According to GGA-PBEsol, trigonal Cu₂P₂Th (P-3m1) has a volume of 17 Å³/atom. Measurements on it find a volume of 18.18 Å³/atom (diffraction).